Formula, Space group, System, Method, Remark, Result, experiment
ordered Hg₀.₆Zn₀.₄Te, I-4m2, -2.4% uniaxial strain parallel to [001], LDA, -, ΔE vs. the undeformed cell 1.640 meV/atom; uniaxial stress (tension positive) -0.685 GPa, -
Ge2 S2 Se4 Te1, C2, -, rVV10, -, lowest zone-centre optic mode frequency (negative when imaginary) 56.74 cm^-1, -
Ga1 In2 Sn3 Sr2 Zn2, C2, -, r²SCAN, -, atomic volume 26.0 Å^3/atom, -
NiAs-type PdTe, -, (10-10) plane strained biaxially by -2.4%, PBEsol, -, atomic volume 20.7 Å^3/atom, unstrained PdTe (P63/mmc): volume 21.17 Å³/atom (diffraction)
GeSi5C5Sn, P3m1, at 5 GPa, r²SCAN, -, a 3.211 Å; unit cell dimension c 16.47 Å; density ρ 4.423 g/cc; average nearest-neighbor distance 1.926 Å; shortest C–X distance (X in the first shell) 1.820 Å; maximum first-shell bond length around carbon 2.177 Å, -
Cd1 Hg1 Se3 Zn1, Cc, -, PBEsol, doubtful: the gap is so narrow that the bands may be crossed or inverted, calculated E_g 0.11 eV, -
Al3 Au4, I4/mmm, "[110], [001] shear strain component = +5.4%", r²SCAN, -, "near-Fermi-level density of states (DOS, window half-width ≈ 0.2 eV) 0.148 states/eV per atom; ΔE vs. the undeformed cell 7.014 meV/atom; σ_shear 2.756 GPa", -
CuGa3Bi2Se2, P-4m2, -, vdW-DF3-opt1, -, calculated E_g 0.00 eV, -
B2 Co1 Mo2, Immm, (001) plane strained biaxially by -0.5%, r²SCAN, -, lowest zone-centre optic mode frequency (negative when imaginary) 222.9 cm^-1, -
fcc Pb, -, -, LAK, -, calculated E_g 0.00 eV, "band gap 0 eV (a metal, no gap)"
ordered ZnGe₀.₅Si₀.₅Sb₀.₅As₁.₅, P1, -, HSE06, -, calculated E_g 1.03 eV, -
Al2 Si1 Zr1, Cmcm, -, SCAN, -, atomic volume 16.6 Å^3/atom, -
Ba1 O1, P6₃/mmc, -, LDA, -, low-frequency dielectric constant 22.2, "Ba1 O1 (Fm-3m): static permittivity 34 (at 248 and 333 K, 600 MHz)"
Mg1 S1, F-43m, -, PET-OMAD-S (machine-learned potential), -, G_VRH 17.76 GPa; Hill-averaged Young's modulus 48.15 GPa; total-energy difference E − E_P42/mnm -22.20 meV/atom; ν_VRH 0.356; longitudinal sound velocity v_l (polycrystalline) 6.185 km s⁻¹; polycrystalline shear wave velocity 2.925 km s⁻¹, -
La4Pt2Cu5Ag, Fmm2, -, HSE06, -, atomic volume 22.1 Å^3/atom, -
Cu2 Mg1 Y1, Fm-3m, -, HSE06, -, lowest zone-centre optic mode frequency (negative when imaginary) 74.43 cm^-1, -